Calculated properties

Formula; Symmetry; System; Method; Remark; Result; observed
ThGeSe; I4/mmm; -; rev-vdW-DF2; -; magnetic moment 0.00 μB/atom; -
ZnAl3ZrN5; R3m; -; r2SCAN+rVV10; -; calculated least direct gap 2.54 eV; -
Th3Pd2; R-3; -; r2SCAN; -; magnetic moment 0.00 μB/atom; -
NbCoP2; P-6m2; -; r2SCAN; -; volume 13.8 Å³/atom; -
Pd3HgTl2; P6/mmm; -; r2SCAN; -; resistivity at 300 K 15.8 μΩ cm; -
CaSc2O4; Pnma; -; r2SCAN; -; "hole mass in the heaviest direction 4.71 mₑ; holes' distance to the next band at their edge 0.10 eV; electrons' least distance to the next band, among the states near their edge 0.20 eV; holes' least distance to the next band, among the states near their edge 0.00 eV; distance from the electrons' edge to the other spin's 0.00 eV; distance from the holes' edge to the other spin's 0.00 eV"; -
NaInS2; R-3m; -; r2SCAN+rVV10; -; volume 20.7 Å³/atom; volume = 20.76 Å³/atom (diffraction)
Nb3Mo3Al2; R32; -; r2SCAN+rVV10; -; "density 7.99 g/cm³; cohesive energy 5.97 eV/atom; states at Fermi level 0.934 per eV per atom"; -
ordered Sc0.5Al0.5N; P3m1; start: r²SCAN; GW (G₀W₀@r2SCAN); -; calculated band gap 4.45 eV; -
ScSbO4; Cmmm; -; r2SCAN; -; "share of the lattice thermal conductivity that is tunnelling between modes at 300 K by the Boltzmann equation in r2SCAN 1 %; ratio of the best direction's lattice thermal conductivity to the worst's at 300 K by the Boltzmann equation in r2SCAN 2.60; lattice thermal conductivity in its worst direction at 300 K by the Boltzmann equation in r2SCAN 20.30 W/(m K); mean width of the phonons, as a share of their frequency, at 300 K by the Boltzmann equation in r2SCAN 0.9 %; lattice thermal conductivity in its best direction at 300 K by the Boltzmann equation in r2SCAN 52.79 W/(m K); free path beyond which half of the heat is carried at 300 K by the Boltzmann equation in r2SCAN 65.3 nm"; -
NbO(AsO4); P4/n; -; r2SCAN; -; static dielectric constant 13.4; -
ScAlB4; Immm; -; r2SCAN; -; formation energy -0.47 eV/atom; -
chalcopyrite ZnSiN2; -; -; r2SCAN+rVV10; -; "density 4.96 g/cm³; energy above competing phases 6 meV/atom; cohesive energy 5.04 eV/atom"; -
Ce3TiBi5; P63/mcm; -; r2SCAN+rVV10; the magnetic order is undecided; magnetic moment 0.12 μB/atom; -
AlRhO3; R3m; -; r2SCAN; -; "density 6.01 g/cm³; energy above competing phases 0 meV/atom; cohesive energy 5.61 eV/atom"; -
Pr3Ta2N6; I4/mmm; -; PBEsol; -; "mean linear thermal expansion at 300 K in the full quasi-harmonic approximation by PBEsol 9.0 10⁻⁶/K; share of the other modes' expansion at 300 K that stiffening modes cancel, by PBEsol 0.0 %"; -
LiSr2CuAs2; P-6m2; -; HSE06; -; calculated band gap 1.25 eV; -
PbHfO3; Ima2; -; r2SCAN; -; "density 10.24 g/cm³; energy above competing phases 19 meV/atom; cohesive energy 6.30 eV/atom"; -
Pb2(SO4)F2; C2/c; -; r2SCAN; -; "density 6.98 g/cm³; energy above competing phases -5 meV/atom; cohesive energy 4.33 eV/atom"; density = 6.96 g/cm³ (grandreefite, single crystal, calculated from X-ray cell)
LiSrTl; P63/mmc; wavelength: 300, thickness: 10; PBEsol, from the optical spectrum; -; plasma energy of the free electrons 3.44 eV; -
rocksalt TiO; -; -; r2SCAN; -; "largest atomic moment 0.83 μB; magnetisation 0.00 T; size of the spin polarisation at Fermi level 0.0 %; lead of parallel spins over the best other order -39 meV per magnetic atom"; -
Li5(O2)F3; P-1; -; r2SCAN; -; formation energy -2.43 eV/atom; -
M-SmTaO4; -; -; r2SCAN; 4f moments left out; magnetic moment 0.00 μB/atom; -
Mo3Tc; Fm-3m; -; r2SCAN; -; "density 10.46 g/cm³; energy above competing phases 40 meV/atom; cohesive energy 5.75 eV/atom; states at Fermi level 1.01 per eV per atom"; -